Simulation summary

Within r²SCAN, zinc-blende GaN [F-43m] is found to have a shear modulus of 113 GPa and a Young's modulus of 284 GPa. Experimentally, GaN (F-43m) has a Young's modulus of 293 GPa (film, Berkovich nanoindentation). Experimentally, GaN (P63mc) has a shear modulus of 123 GPa (isotropic average of measured elastic constants).
Within r²SCAN, Ti2MnOs [#225] is found to have a net magnetic moment of 0.2 μB/atom.
Within r²SCAN, a (112) slab of Co6GeSi [#123] is found to have a surface energy of 1.9 J/m2.
SmTh3N4 [R-3m] was studied in r²SCAN, where its formation energy equals -1.7 eV/atom.
Within r²SCAN, HfZrN2 [#123] is found to have a bulk modulus of 274 GPa.
Within r²SCAN, a (118) slab of Ti4AlGe7 [#119] is found to have a surface energy of 1.3 J/m2.
Mn5Rh [#65] was studied in r²SCAN, where its density equals 7.39 g/cm³, its energy above competing phases equals 22 meV/atom, its cohesive energy equals 3.80 eV/atom and its states at Fermi level equals 0.52 per eV per atom.
Si29C3 [#217] (no spin) was studied in B3LYP, where its formation energy equals 0.2 eV/atom.
A (001) slab of FeCo4Ga3 [#123] was studied in r²SCAN, where its work function equals 4.5 eV.
The (010) surface of Pb5Bi4 [P21/m] was studied in r2SCAN+rVV10, where its surface energy equals 0.4 J/m2.
Tl2HfTe3 [#11] was studied in r²SCAN, where its electronic permittivity by r2SCAN equals 11.59.
Within r2SCAN+rVV10 (on a learned potential's structures, which DFT didn't relax again where its forces were small, with any size correction from that potential's own relaxations), Ga2MoO6 [#136] (ion: O, by: vacancy, directions: 1) is found to have a migration barrier for O by vacancies along the easiest path of 0.93 eV.
Bi5Ir2O12 [#12] was studied in r²SCAN, where its bulk modulus equals 120 GPa.
InSb3Se6 [#160] was studied in HSE06+D3, where its calculated least direct gap equals 0.36 eV, its density equals 6.28 g/cm³ and its energy above competing phases equals 17 meV/atom.
Carbon dissolved at low concentration in Zr7N8 [#2] was studied in r²SCAN, where its heat of solution of C on N's site equals 0.83 eV, its heat of solution of C on N's site at saturation equals 0.83 eV and its change of volume by one atom of C on N's site equals 2.2 Å³.
Within r²SCAN, a (110) slab of TaP [#109] is found to have a surface energy of 2.5 J/m2.